First-principles data

Compound  Space group  Functional  Result  expt.
HgTe  F-43m  GGA-PBEsol  shear modulus (Hill average) 14.01 GPa; Young's modulus (Hill average) 37.82 GPa; elastic constant C11 52.31 GPa; elastic constant C12 36.70 GPa; elastic constant C44 20.71 GPa; Poisson's ratio (Hill average) 0.350  shear modulus = 14.6 GPa (290 K, Hill average from single-crystal stiffnesses), Young's modulus = 39.4 GPa (290 K, Hill average from single-crystal stiffnesses), C11 = 54.8 GPa (zincblende, 290 K), C12 = 36.6 GPa (zinc blende, 300 K), C44 = 20.4 GPa (single crystal, 290 K), Poisson's ratio = 0.344 (isotropic average of measured elastic constants)
ordered In0.5Al1.5O3  #146  SevenNet-0 (machine-learned potential)  shear modulus (Hill average) 96.46 GPa; Young's modulus (Hill average) 248.3 GPa; elastic constant C11 362.7 GPa; elastic constant C12 152.4 GPa; elastic constant C13 104.9 GPa; elastic constant C33 313.3 GPa  -
ordered Hf0.25Zr0.75N  #166  PET-MAD-S 1.6 (machine-learned potential)  shear modulus (Hill average) 131.2 GPa; Young's modulus (Hill average) 326.0 GPa; elastic constant C11 376.3 GPa; elastic constant C12 110.1 GPa; elastic constant C13 146.2 GPa; elastic constant C33 338.4 GPa  -
ordered In0.75Ga0.25H3  #166  GGA-PBEsol  shear modulus (Hill average) 22.15 GPa; Young's modulus (Hill average) 52.36 GPa; elastic constant C11 58.99 GPa; elastic constant C12 12.98 GPa; elastic constant C13 9.72 GPa  -
SrZrNi4P4  #12  SevenNet-l3i5 (machine-learned potential)  shear modulus (Hill average) 47.90 GPa; Young's modulus (Hill average) 127.6 GPa  -
inverse perovskite barium lithium fluoride  -  GGA-PBEsol  shear modulus (Hill average) 47.75 GPa; Young's modulus (Hill average) 119.4 GPa; elastic constant C11 140.9 GPa; elastic constant C12 49.08 GPa; elastic constant C44 49.02 GPa  shear modulus = 45.78 GPa (single crystal, 293 K, Hill average of single-crystal constants, ultrasonic pulse), C11 = 130 GPa, C12 = 46.5 GPa, C44 = 48.7 GPa
Cu3Au-type SnNi3  -  MACE-MPA-0 (machine-learned potential)  shear modulus (Hill average) 81.26 GPa; Young's modulus (Hill average) 210.2 GPa; elastic constant C11 246.2 GPa; elastic constant C12 131.5 GPa; elastic constant C44 102.6 GPa; Poisson's ratio (Hill average) 0.294  -
YScN2  #123  RPBE  shear modulus (Hill average) 129.4 GPa; Young's modulus (Hill average) 307.8 GPa; elastic constant C11 342.3 GPa; elastic constant C12 68.91 GPa; elastic constant C13 85.87 GPa; elastic constant C33 320.7 GPa  -
Hf8C5  R-3m  SevenNet-l3i5 (machine-learned potential)  shear modulus (Hill average) 85.69 GPa; Young's modulus (Hill average) 219.4 GPa; elastic constant C11 293.4 GPa; elastic constant C12 109.5 GPa; elastic constant C13 105.0 GPa; elastic constant C33 272.7 GPa  -
Cu2SnBi  #187  MACE-MPA-0 (machine-learned potential)  shear modulus (Hill average) 20.95 GPa; Young's modulus (Hill average) 56.72 GPa; elastic constant C11 89.53 GPa; elastic constant C12 62.66 GPa; elastic constant C13 44.66 GPa; elastic constant C33 99.27 GPa  -
TiNb5  #10  PET-OMat-S (machine-learned potential)  shear modulus (Hill average) 19.32 GPa; Young's modulus (Hill average) 55.66 GPa  -
hafnium monosulfide  #186  PET-MAD-S 1.6 (machine-learned potential)  shear modulus (Hill average) 31.19 GPa; Young's modulus (Hill average) 85.46 GPa; energy relative to the P-6m2 structure 580.7 meV/atom; Poisson's ratio (Hill average) 0.370  -